DFT results

We ran PW91 on Hf4VCr2N7 (C2/m) and found that its density of states within about 0.4 eV of the Fermi level is 0.391 states/eV per atom, its spin polarisation near the Fermi level is 29.06 % and its largest spin moment on one atom is 2.762 μB.
When Ti2Rh5Co2Al5 (P4mm) is calculated with DFT-PBEsol, the density of states within about 0.4 eV of the Fermi level is 0.565 states/eV per atom, the spin polarisation near the Fermi level is 2.44 % and the largest spin moment on one atom is 0.348 μB.
When Sn2Si4CGe5 (Cm) (at 2 GPa) is calculated with DFT-PBEsol, the density of states within about 0.4 eV of the Fermi level is 0.127 states/eV per atom.
When Hf2ZrNbO8 (Pmm2) (+2% biaxial strain in the (001) plane) is calculated with r2SCAN+rVV10 (remark: doubtful: the average over energy may be far from the value at the Fermi level itself, and can even change the other way), the density of states within about 0.4 eV of the Fermi level is 0.247 states/eV per atom.
When SrSiSb (R3) (at 0.5 GPa) is calculated with DFT-PBEsol, the density of states within about 0.4 eV of the Fermi level is 0.441 states/eV per atom.
We ran vdW-DF-cx on VReS4 (P-3m1) (at 0.5 GPa) and found that its density of states within about 0.4 eV of the Fermi level is 0.736 states/eV per atom, its spin polarisation near the Fermi level is -3.92 % and its largest spin moment on one atom is 0.424 μB.
We ran DFT (LDA) on Fe3MnPt3Ni5 (Pmmm) and found that its density of states within about 0.4 eV of the Fermi level is 0.990 states/eV per atom, its spin polarisation near the Fermi level is -43.11 % and its largest spin moment on one atom is 3.211 μB.
We ran PBE+D3(BJ) on PdS2 (Pbca) (-0.8% biaxial strain in the (010) plane) (remark: doubtful) and found that its density of states within about 0.4 eV of the Fermi level is 0.205 states/eV per atom.
When Au3Cu5Sb8 (P-3m1) (+2% biaxial strain in the (0001) plane, other dimensions held) is calculated with DFT-PBEsol, the density of states within about 0.4 eV of the Fermi level is 0.436 states/eV per atom, the energy relative to the unstrained cell is 10.20 meV/atom and the mean in-plane stress, positive in tension is 3.965 GPa.
Experimentally, unstrained LuMn6Sn6 (P6/mmm) has an ordered moment of 2.14 μB (for Mn, 2 K, neutron diffraction). We ran DFT-PBEsol on LuMn6Sn6 (P6/mmm) (on the lattice of LuRe6Sn6) and found that its density of states within about 0.4 eV of the Fermi level is 0.637 states/eV per atom, its spin polarisation near the Fermi level is -18.66 % and its largest spin moment on one atom is 2.433 μB.
We ran DFT-r2SCAN on Ti7NiSi8 (Pm) (-1.2% biaxial strain in the (001) plane) and found that its density of states within about 0.4 eV of the Fermi level is 0.519 states/eV per atom, its energy relative to the unstrained cell is 3.690 meV/atom and its mean in-plane stress, positive in tension is -3.395 GPa.
When AlB7P8 (Imm2) (at 0.5 GPa) is calculated with GFN1-xTB (tight binding), the density of states within about 0.4 eV of the Fermi level is 0.103 states/eV per atom.
When Bi2Se (P-3m1) (+2.4% uniaxial strain along [11-20]) is calculated with PBE+D3(BJ) (remark: doubtful), the density of states within about 0.4 eV of the Fermi level is 0.456 states/eV per atom and the energy relative to the unstrained cell is 2.385 meV/atom.
We ran rev-vdW-DF2 on B6N5As (Amm2) and found that its density of states within about 0.4 eV of the Fermi level is 0.085 states/eV per atom.
When LiScN2I2 (P2_1/c) is calculated with LAK, the density of states within about 0.4 eV of the Fermi level is 0.320 states/eV per atom.
We ran PBEsol+D3(BJ) on CdSnCuO3 (P4mm) (remark: doubtful) and found that its density of states within about 0.4 eV of the Fermi level is 0.246 states/eV per atom.